Computed values

r²SCAN+D3(BJ) predicts that PbS2 in P63mc has a volume of 24.2 Å³/atom.

GGA-PBEsol gives HfTi2PtAu2Al3 in Amm2 (remark: doubtful) an electron-phonon coupling constant λ of 0.276 and an electrons' mean free path at 300 K of 4.133 nm.

GGA-PBEsol predicts that Nb5VMo2 in C2 (-4.5% uniaxial strain along [100], other dimensions held) has a lowest optical phonon at the zone centre (negative if imaginary) of 161.6 cm⁻¹.

HSE06 hybrid DFT predicts that Hf4PtPd in P4/mmm (+2.4% uniaxial strain along [001]) has a density of states within about 0.2 eV of the Fermi level of 0.451 states/eV per atom and a uniaxial stress, positive in tension of 1.746 GPa.

HSE06 hybrid DFT gives Sc3Al2N5 in R-3m (+1% (0001) biaxial strain) a volume of 10.2 Å³/atom.

GGA-PBEsol gives Na2AlGaSe4 in I-42m a mean electronic relative permittivity of 6.398, a long-wavelength refractive index (mean over directions) of 2.529 and a birefringence (extraordinary less ordinary index) of 0.299.

GGA-PBEsol gives InAl3As2Sb2 in R3m (+3% (0001) biaxial strain) a volume of 28.5 Å³/atom.

PET-OMat-S (machine-learned potential) gives RuNi2Cu in P-6m2 (-0.5% biaxial strain in the (11-20) plane) a volume of 11.9 Å³/atom.

GGA-PBEsol predicts that FrYSe2 in R-3m (under uniaxial strain of +0.8% in the [11-20] direction) has a volume of 32.1 Å³/atom.

HSE06 hybrid DFT predicts that Ta4CuAg2 in Cmmm has an energy of formation of 0.31 eV/atom.

r2SCAN meta-GGA gives In4P2NSb in P3m1 a density of states within about 0.2 eV of the Fermi level of 0.102 states/eV per atom.

HSE06 hybrid DFT predicts that AlBN2 in R3m (under an applied pressure of 6 GPa) has a calculated band gap of 4.52 eV.

r2SCAN meta-GGA predicts that Gd2S3-type scandium sesquioxide has a mean electronic relative permittivity of 5.148 and a long-wavelength refractive index (mean over directions) of 2.269. As measured, Sc2O3 (Ia-3) has an electronic permittivity of 4 (square of refractive index) and a refractive index of 1.9943 (single crystal, at 589.3 nm, small-prism refractometry).

HSE06 hybrid DFT predicts that SrMgAg2Si2 in P-3m1 has a bulk modulus of 64 GPa.

r2SCAN meta-GGA gives HfIrCu4 in F-43m an electron-phonon coupling constant λ of 0.372 and an electrons' mean free path at 300 K of 3.657 nm.

rVV10 predicts that beta-indium(II) selenide (under uniaxial strain of +1% in the [11-20] direction) has a lowest optical phonon at the zone centre (negative if imaginary) of 15.48 cm⁻¹.

GGA-PBEsol gives Y3Pt2NiGa3 in P-62m (remark: doubtful) a density of states within about 0.2 eV of the Fermi level of 0.719 states/eV per atom.

MS1 gives Al5Bi2AsSe3 in Pmm2 a mean electron mass of 0.17 m_e.

HSE06 hybrid DFT gives MgYScHfO6 in R3 (-3.6% (0001) biaxial strain) a calculated band gap of 6.35 eV.

GGA-PBEsol predicts that SrPdGe3 in Fmm2 has a volume of 20.2 Å³/atom.

HLE17 gives Ca2CdI5Br in Cm (remark: doubtful) a hole mass (harmonic mean over directions) of 1.085 m_e.

SevenNet-0 (machine-learned potential) predicts that TiV2Cu in F-43m has a lowest optical phonon at the zone centre (negative if imaginary) of 142.6 cm⁻¹.

HSE06 hybrid DFT gives CdIn2GeO6 in R3 (remark: doubtful) a hole mass (harmonic mean over directions) of 1.897 m_e.

r2SCAN meta-GGA predicts that Cd2Zn5O7 in R3m has a lowest optical phonon at the zone centre (negative if imaginary) of 24.45 cm⁻¹.